First-principles data

With r2SCAN, we obtain for CaCu2Al (R-3m) a volume of 17 Å³ per atom. Calculations on Pr2PbO (P4/nmm) with vdW-DF-cx yield a volume of 25 Å³ per atom. With r2SCAN, we obtain for MnFe5Ge3 (P-31m) a volume of 13 Å³ per atom. Calculations on AlNiTa (#38) with r2SCAN yield a volume of 14 Å³ per atom. Calculations on MgB12C2 (Imma) with r2SCAN+rVV10 yield a volume of 7 Å³ per atom. With r2SCAN, we obtain for CoCrHf (#38) a volume of 15 Å³ per atom. Calculations on delta-Y2S3 with r2SCAN yield a volume of 24 Å³ per atom. Experiment gives it a volume of 23.57 Å³/atom (293 K, diffraction). Calculations on ordered MgSe0.5S0.5 (#115) with r2SCAN+rVV10 yield a volume of 24 Å³ per atom. With r2SCAN+rVV10, we obtain for SnGaCuSe4 (#82) a volume of 25 Å³ per atom. With r2SCAN, we obtain for CdCuAgSiS4 (#82) a volume of 21 Å³ per atom. Calculations on Mo6InGd3O24 (#1) with r2SCAN yield a volume of 14 Å³ per atom. With r2SCAN+rVV10, we obtain for NiHo2Sb4 (#115) a volume of 24 Å³ per atom. Calculations on GaCaN (#129) with r2SCAN+rVV10 yield a volume of 16 Å³ per atom. Experimentally, GaCaN (P4/nmm) has a volume of 16.05 Å³/atom (diffraction). With r2SCAN, we obtain for Sc4C3 (#220) a volume of 13 Å³ per atom. Calculations on SnIn2Te (#115) with r2SCAN yield a volume of 37 Å³ per atom. With r2SCAN, we obtain for Mg3Rh4B2 (P2/m) a volume of 13 Å³ per atom. With r2SCAN, we obtain for InTa2Ti2 (#139) a volume of 18 Å³ per atom. Calculations on Pb3MgLi5 (#156) with r2SCAN yield a volume of 21 Å³ per atom. With r2SCAN+rVV10, we obtain for HfSe2S (#11) a volume of 22 Å³ per atom. With r2SCAN+rVV10, we obtain for SrAl5 (P6/mmm) a volume of 21 Å³ per atom. Calculations on ordered Zr0.9375Ti0.0625Si (#8) with r2SCAN yield a volume of 18 Å³ per atom. With r2SCAN+U, we obtain for SnNi3Y8F32 (#12) a volume of 14 Å³ per atom. With r2SCAN+rVV10, we obtain for V3CuO8 (#12) a volume of 12 Å³ per atom. With r2SCAN+rVV10, we obtain for ordered HgTe0.25Se0.5S0.25 (#121) a volume of 29 Å³ per atom. With r2SCAN, we obtain for SnHf5Sr24O36 (#147) a volume of 16 Å³ per atom. Calculations on In3Bi3Se8 (#166) with r2SCAN+rVV10 yield a volume of 30 Å³ per atom. With r2SCAN, we obtain for Pt2TmSi (#62) a volume of 17 Å³ per atom. With r2SCANh, we obtain for chalcopyrite CuTlS2 a volume of 22 Å³ per atom. Measurements on CuTlS2 (I-42d) find a volume of 21.87 Å³/atom (diffraction). With r2SCAN+rVV10, we obtain for VSi7As8S8 (#1) a volume of 23 Å³ per atom. Calculations on Mg2CdWO6 (R3) with HSE06 yield a volume of 11 Å³ per atom. Calculations on Zr7GeO8Se8 (R3) with r2SCANh yield a volume of 17 Å³ per atom. Calculations on VIr7N16 (#1) with r2SCAN yield a volume of 9 Å³ per atom.